First-principles data

[AFQMC] chalcopyrite copper aluminum sulfide: cohesive energy per atom = 4.338 eV/atom
[SOGGA] B2 AuMg, biaxially strained by +0.75% in the (001) plane: cell volume per atom = 17.1 Å³ per atom [lab value: unstrained AuMg (Pm-3m): volume 17.48 Å³/atom (diffraction)]
[DFT (r2SCAN)] Ti₂MoZn₃ [#123]: DOS near EF (about ±0.2 eV) = 0.767 states/eV per atom, Drude ħω_p (rms average over x, y and z) = 4.622 eV, bare in-plane plasma frequency ωp,ab = 5.188 eV, ħω_p,c = 3.203 eV, direction-averaged ρλ = 10.33 10⁻¹⁶ Ω m², product of resistivity and electron mean free path in the ab plane = 8.399 10⁻¹⁶ Ω m²
[DFT (r2SCAN)] ScAlB₄ [#191], superlattice with 1/1 periodicity: electron-phonon resistivity at 300 K = 7.7 micro-ohm cm
[DFT (LDA)] ordered Zn₀.₅Hg₀.₅Se [#8], uniaxial strain ε = +2% along [001]: energy difference ΔE with respect to the unstrained lattice = 1.805 meV/atom, tension-positive uniaxial stress = 1.186 GPa
[SCAN] Zr₂MoRh [#123]: DOS near EF (about ±0.2 eV) = 0.855 states/eV per atom, average Fermi velocity = 3.255 10⁵ m/s
[r2SCAN0] KAs₄O₆Br [#191], fixed KAs₄O₆Cl cell: calculated band gap = 5.33 eV
[hybrid DFT (HSE06)] ordered NiSn₁.₂₅Ge₀.₇₅ [#215]: cell volume per atom = 18.2 Å³ per atom